Computed values

Within HISS, Sr2YScAg4Zn4 [No. 12] is found to have a V/N of 24 Å^3/atom.
Within DFT (PBEsol), Li2AlGaSe2Te2 [No. 1] is found to have a V/N of 26 Å^3/atom.
1T-TiTe2 [P-3m1] (+1% uniaxial strain along [11-20]) was studied in r2SCAN+D3(BJ), where its V/N equals 27 Å^3/atom. Experimentally, unstrained TiTe2 (P-3m1) has a volume of 26.76 Å³/atom (diffraction).
Within HSE06+D3(BJ), TiWS3Se [No. 160] is found to have a V/N of 18 Å^3/atom.
MgHgGe2As4 [No. 82] was studied in DFT (PBEsol), where its V/N equals 25 Å^3/atom.
Within DFT (PBEsol), AgCu7 intermetallic [No. 187] (under 9 GPa) is found to have a V/N of 12 Å^3/atom.
Within MACE-MPA-0 (machine-learned potential), niobium cobalt gallium arsenide (Nb2Co2GaAs) [No. 122] is found to have a V/N of 16 Å^3/atom.
MoS2 [P63mc] was studied in DFT-LDA, where its V/N equals 16 Å^3/atom. As measured, MoS2 (R3m) has a volume of 17.61 Å³/atom (diffraction).